Compound; Symmetry; System; Functional; Remark; Result; experimental value
rock-salt NaBr; Fm-3m; -1.2% biaxial strain in the (001) plane; AM05; without LO-TO splitting; highest Γ-point phonon frequency 137 cm^-1; NaBr (Fm-3m): highest zone-centre phonon 135 cm⁻¹ (film, far-infrared transmission)
MgTi2S2Se2; C2/m; -; GGA-PBEsol; -; density of states at the Fermi level 0.618 states/eV per atom; -
Pb3W2O9; R-3c; -; MACE-MPA-0 (machine-learned potential); without LO-TO splitting; highest Γ-point phonon frequency 790 cm^-1; -
Sr2SnZrO6; Pmm2; -; GGA-PBEsol; -; average volume per atom 13.8 Å³/atom; -